formula; symmetry; system; experiment; functional; V/N [Å³ per atom]
zinc-blende carborundum; -; -; volume 10.35 Å³/atom (diffraction); PET-OMat-S+D3(BJ) (machine-learned potential); 10
Ga3As2Sb; F222; I-4m2 site ordering; -; GGA-PBEsol; 25
GaAlN2; P3m1; +2% biaxial strain in the (0001) plane; -; GGA-PBE; 12
Mg4Ge2SnSiN8; P1; -; -; PET-MAD-S 1.6 (machine-learned potential); 12
Pb2SSe; R-3m; -; -; GGA-PBE; 29
Bi2RuAlO6; P4/mmm; -; -; GGA-PBE; 12
RuNiGeSi; Pmn21; -; -; GGA-PBEsol; 13
full-Heusler TaFe2Al; -; -; -; r²SCAN+rVV10; 13
Si2GeSn; P-4m2; (001) biaxial strain, ε = -1.2%; -; GGA-PBE; 25
MoCo2B4; Immm; -; volume 8.34 Å³/atom (diffraction); AM05; 8
Co6Al2C; P4/mmm; -; -; MACE-MPA-0 (machine-learned potential); 11
Mg3Se2Te; P3m1; -; -; GGA-PBEsol; 28
TiNbRu4PtAl3; Amm2; -; -; r²SCAN; 14
cubic SbK3; -; -; volume 38.29 Å³/atom (diffraction); SevenNet-l3i5 (machine-learned potential); 40
Co4InGe3; R3; -; -; GGA-PBEsol; 13
Fe5CdO8; F-43m; 3 GPa; -; PET-OMat-S (machine-learned potential); 12
SnSi5C4Ge2; P3m1; +1.2% uniaxial strain along [1-100]; -; PET-OMat-S (machine-learned potential); 15
KSb2; C2/m; -; -; GGA-PBE; 39
Ni3Fe; I4/mmm; -; Ni3Fe (Pm-3m): volume 11.14 Å³/atom (diffraction); GGA-PBE; 11
rock-salt InN; Fm-3m; -; InN (P63mc): volume 15.39 Å³/atom (diffraction); PET-MAD-S 1.6 (machine-learned potential); 13
thenardite (disodium sulfate); Fddd; -; volume 12.67 Å³/atom (diffraction); r²SCAN; 12
In2GaAs2Sb; Imm2; -; -; r²SCAN; 29
NbWMo2; Cmm2; -; -; PET-OMat-S (machine-learned potential); 16
fluorite cadmium difluoride; Fm-3m; -3% [110] uniaxial strain; unstrained CdF2 (Fm-3m): volume 13.03 Å³/atom (diffraction); vdW-DF-C09; 13
HfZr5N6; C2/m; +1% [010] uniaxial strain; -; CHGNet 0.3.0 (machine-learned potential); 12
TaC (tantalum(IV) carbide); P63mc; -; TaC (Fm-3m): volume 11.04 Å³/atom (diffraction); r²SCAN; 14
Mg14SnSb; Amm2; -2.4% biaxial strain in the (001) plane; -; PET-OMat-S (machine-learned potential); 22
La3Si2F; P-4m2; -; -; GGA-PBE; 28
Ge2N2O; Cmc21; (001) biaxial strain, ε = +1%; unstrained Ge2N2O (Cmc21): volume 13.68 Å³/atom (diffraction); GGA-PBE; 15
PbZrO3 (lead(II) zirconate); Amm2; -; volume 14.36 Å³/atom (diffraction); GGA-PBE; 15
Dy2VAu2; P4/mbm; -; -; GGA-PBE; 23
Ba2ZrTiO6; Pmm2; 3 GPa; -; MACE-MPA-0 (machine-learned potential); 14